Simulation summary

Within BLYP, Ba2HgS5 (space group Pnma) is found to have a length of lattice vector a of 12.468 angstrom, a cell parameter along the b axis of 9.074 angstrom and a length of lattice vector c of 8.714 angstrom. As measured, it has a = 12.19, b = 8.677, c = 8.371 Å (293 K, diffraction, on the paper's own axes). Ag4V2O7 (space group Pbca) was studied in PBE0 (remark: it relaxed far from the starting structure), where its length of lattice vector a equals 10.850 angstrom, its cell parameter along the b axis equals 15.348 angstrom and its length of lattice vector c equals 19.715 angstrom. Within r²SCANh, cubic Laves phase NdIr2 is found to have a length of lattice vector a of 7.630 angstrom. As measured, it has a = 7.605 Å (C15 Cu2Mg type). NaSmP2S6 (space group P21/c) was studied in r²SCAN+D4, where its length of lattice vector a equals 11.578 angstrom, its cell parameter along the b axis equals 7.314 angstrom, its length of lattice vector c equals 11.055 angstrom and its beta equals 111.48 deg. Within vdW-DF-cx, pyrite-type NiS2 (space group Pa-3) is found to have a length of lattice vector a of 5.558 angstrom. Experiment gives NiS2 (Pa-3) a = 5.68 Å (cubic). delta′-LiAl3 (space group Pm-3m) was studied in r²SCAN0, where its length of lattice vector a equals 4.000 angstrom. When LiAl3 (Pm-3m) is measured, a = 4.01 Å (δ' (L1_2), precipitate in Al-Li alloys). Within DFT-PBEsol, Rb4Ge(P2S6)2 (space group C2/c) is found to have a length of lattice vector a of 12.227 angstrom, a cell parameter along the b axis of 8.101 angstrom, a length of lattice vector c of 23.580 angstrom and a beta of 100.38 deg. Within BEEF-vdW, Th2Se5 (space group Pbcn) is found to have a length of lattice vector a of 8.073 angstrom, a cell parameter along the b axis of 10.803 angstrom and a length of lattice vector c of 8.077 angstrom. Experiment gives it a = 7.922, b = 10.716, c = 7.938 Å (diffraction, on the paper's own axes). GaF3 (space group R-3c) was studied in B3LYP, where its length of lattice vector a equals 5.149 angstrom and its length of lattice vector c equals 13.142 angstrom. Experimentally, it has a = 5, c = 12.97 Å (VF3 type). Within revPBE+D3, Cs2In2(Te4O10)(TeO3)2 (space group P-1) is found to have a length of lattice vector a of 5.856 angstrom, a cell parameter along the b axis of 7.843 angstrom, a length of lattice vector c of 11.309 angstrom, a unit cell angle ∠(b, c) of 79.16 deg, a beta of 89.55 deg and an interaxial angle gamma of 69.20 deg. γ-TiAl (space group P4/mmm) was studied in PBE+D3, where its length of lattice vector a equals 2.783 angstrom and its length of lattice vector c equals 4.012 angstrom. In the lab, TiAl (tetragonal P4/mmm) shows a = 2.826, c = 4.074 Å (phase in multiphase Dy-doped Ti-Al alloy, XRD Rietveld refinement). magnetite (Fe3O4) (space group Fd-3m) was studied in DFT-PBEsol, where its length of lattice vector a equals 8.258 angstrom. Experimentally, it has a = 8.394 Å (magnetite, natural mineral from schist).